Computed values

* zinc-blende cadmium selenide (F-43m), +1.6% biaxial strain in the (110) plane: SCAN mean electron mass 0.08 electron masses [experiment: CdSe (F-43m): electron mass = 0.119 m_e (film, doped, 10.5 nm, 4.2 K, cyclotron resonance)]
* B8 aluminum arsenide, +1% uniaxial strain along [0001]: HSE volume 18.1 Å³ per atom [experiment: unstrained AlAs (F-43m): volume = 22.67 Å³/atom (diffraction)]
* Ba4YAsO8 (Cmmm): GGA-PBEsol (remark: doubtful) mean electron mass 0.54 electron masses
* In4Al2P5As (P3m1): GFN1-xTB (tight binding) volume 24.7 Å³ per atom